Crystal & Space group & System & experimental value & Method & Remark & Result \\
\hline
Ti₃Pb₂Sr₂O₁₀ & #42 & - & - & r²SCAN+rVV10 & - & mean atomic volume 12.8 Å³ per atom \\
Al₂SrS₄ & #14 & - & - & an estimate of Eu²⁺'s light (r²SCAN+U ΔSCF and a learned potential's force constants, scaled to measurement) & - & Eu²⁺ 5d-4f PL energy (est.) 2.54 eV \\
orthorhombic PbCl₂ & - & - & band gap 4.86 eV (probably a direct gap, at an unstated temperature, from optical spectra, on microcrystals embedded in NaCl) & HSE & - & calculated smallest direct band-gap energy Eg,dir 4.97 eV \\
ZrSiTe & P4/nmm & - & - & r²SCAN+D4 & - & magnetization M 0.00 μB per atom \\
Os₂RuSc₃P₃ (102) surface & #38 & - & - & RPBE & - & nitrogen adsorption energy calculated with the RPBE functional -0.50 eV \\
ThCuNSe (0001) surface & #166 & - & - & HSE06, with the vacuum from r²SCAN+rVV10 & - & HSE06-calculated ionization energy (IE) 5.39 eV; EA (HSE06) 3.59 eV \\
Ti2SnC MAX phase & P63/mmc & - & - & r²SCAN & - & heat of formation -0.80 eV atom⁻¹ \\
SnSe (dopant: Na, doping density: 10^19.08/cm³, growth: 700 °C at anion share 1) & - & - & - & VASP (PBEsol with hybrid band edges) & - & log₁₀ of the free-hole density nh in cm⁻³ 19.78; log₁₀ of the solute saturation concentration in cm⁻³ 20.44; supersaturation of the dopant -0.440 eV \\
Pb2ScSbO6 & Fm-3m & - & - & r²SCAN+rVV10 & - & m*_DOS,e 0.67 m_0; m*e along the lightest axis 0.32 m_0; effective electron mass mn* in the direction of largest mass 0.32 m_0; interband spacing to the next-higher band at the electron band edge 1.44 eV; hole DOS mass 1.82 m_0; smallest principal effective mass of holes 0.74 m_0 \\
NiBa₂Si₃ & #189 & - & - & r²SCAN & - & magnetization M 0.00 μB per atom \\
LiAlTe2 & I-42d & - & - & r²SCAN & - & mean atomic volume 30.2 Å³ per atom \\
PbSe₂ (213) surface & #140 & - & - & r²SCAN+rVV10 & - & WF 5.02 eV \\
LaIrSb & Pnma & (100) surface & - & r²SCAN+rVV10 & - & WF 2.37 eV \\
Sn₃ZrO₈ & #3 & - & - & GGA-PBEsol & - & density ρ 6.61 g/cm³ \\
BaK₃H₅ & #164 & - & - & r²SCAN & - & heat of formation -0.38 eV atom⁻¹ \\
Zr₂KS₂ & #164 & - & - & r²SCAN & the magnetic order is undecided & largest atomic magnetic moment 0.08 Bohr magnetons; magnetization 0.04 T; Fermi-level spin polarization magnitude 45 %; ferromagnetic stabilization energy relative to the lowest competing magnetic order 0.0 meV per magnetic atom \\
Cd-ZIF with CH₃ at the 2-position and H at the 4- and 5-positions of the linker & - & - & - & our DFT code (PBE-D4) & - & bulk modulus B 5.44 GPa; relative static permittivity εr(0) 2.10; density ρ 0.923 g/cm³ \\
La3Ta2N6 & I4/mmm & - & volume 15.38 Å³/atom (293 K, diffraction) & r²SCAN & - & mean atomic volume 15.2 Å³ per atom \\
Ir₃P₂ (111) surface & #115 & - & - & r²SCAN & - & WF 5.08 eV \\
6R-PbI₂ & #166 & - & PbI2 (P-3m1): cohesive energy 2.02 eV per atom (heats of formation); PbI2 (hexagonal (brucite type), P-3m1): density 6.16 g/cm³ & r²SCAN+rVV10 & - & density ρ 5.99 g/cm³; E_compound − E_competing phases -731 meV/atom; E_coh per atom 2.73 eV atom⁻¹ \\
W₂BaCs₂O₈ & #166 & - & - & r²SCAN & - & heat of formation -2.60 eV atom⁻¹ \\
NiEuGe₂ & #63 & - & - & r²SCAN & - & density ρ 7.89 g/cm³; E_compound − E_competing phases -36 meV/atom; E_coh per atom 4.31 eV atom⁻¹; DOS at the Fermi level 0.63 per eV per atom \\
BaSbS₃ & #14 & - & - & r²SCAN+rVV10 & - & heat of formation -1.17 eV atom⁻¹ \\
Be₃B₂O₆ & #217 & - & - & r²SCAN & - & density ρ 2.43 g/cm³; E_compound − E_competing phases 15 meV/atom; E_coh per atom 6.49 eV atom⁻¹ \\